Computed values

| Compound | Symmetry | Case | Theory | Average volume per atom [Å³ per atom] | expt. |
|---|---|---|---|---|---|
| Re₄OsC | #166 | - | r2SCAN | 13.1 | - |
| Ba₆In₄NOClF₂₄ | #6 | - | r2SCAN | 15.1 | - |
| Ca₄AuSb₃ | #15 | - | r2SCAN | 32.4 | - |
| Ti₃Ru₁₀B₆ | #156 | spin polarization neglected | r2SCAN | 11.4 | - |
| In2MoO5 | Cc | - | r2SCAN | 12.3 | - |
| Ga(CO₃)F | #14 | - | r2SCAN+rVV10 | 10.1 | - |
| Ti₂CrSn₄ | #15 | - | r2SCAN | 20.4 | - |
| RhAs₄ | #14 | - | r2SCAN+rVV10 | 18.9 | - |
| Cu3FeGaRh3O9 | P3m1 | - | r2SCAN+U | 11.4 | - |
| ZnGaSnSb₃ | #107 | - | r2SCAN+rVV10 | 24.8 | - |
| Zn3In4Te9 | C2 | - | r2SCAN+rVV10 | 32.9 | - |
| Ni₂MnTe₆ | #162 | - | r2SCAN+rVV10 | 23.9 | - |
| Sr3Er2Ru12O36 | P-3m1 | - | r2SCAN | 13.2 | - |
| strontium carbide | #12 | - | r2SCAN+rVV10 | 19.1 | SrC2 (I4/mmm): volume = 19.09 Å³/atom (diffraction) |
| BaCu₃SbO₅ | #13 | - | r2SCAN | 14.5 | - |
| HgZn₄Se₅ | #5 | - | r2SCAN+rVV10 | 23.6 | - |
| baddeleyite-type lutetium oxyfluoride | - | - | r2SCAN | 13.3 | - |
| CoTiN | #129 | - | PBEsol | 9.9 | - |
| YIrC₂ | #38 | - | r2SCAN | 13.6 | - |
| NaLiMgTe2 | P3m1 | - | r2SCAN+rVV10 | 27.7 | - |
| Mn₂NF₃ | #216 | - | r2SCAN+U+rVV10 | 14.7 | - |
| SrW4Ge | Pmm2 | - | r2SCAN | 20.5 | - |
| Sc₂Mn₅ | #2 | - | r2SCAN | 16.6 | - |
| K₃CoFe₃O₈ | #1 | - | HSE06 | 16.8 | - |
| Sc₂WOs₄IrB₂ | #127 | - | PBEsol | 13.4 | - |
| calcium hydride | #189 | - | r2SCAN | 11.7 | CaH2 (Pnma): volume = 11.98 Å³/atom (diffraction) |
| TiNb3Se6 | P6322 | - | r2SCAN+rVV10 | 20.5 | - |
| Ti₂Mn₃Al | #194 | spin polarization neglected | r2SCAN | 13.0 | - |
| Au₂O₃Se₃S | #12 | - | r2SCAN+rVV10 | 19.0 | - |
| W₂CuSn | #129 | - | r2SCAN | 17.1 | - |
| BaRu₂O₅ | #164 | - | r2SCAN | 12.7 | - |
| CoCrF₇ | #12 | - | r2SCAN+U+rVV10 | 11.7 | - |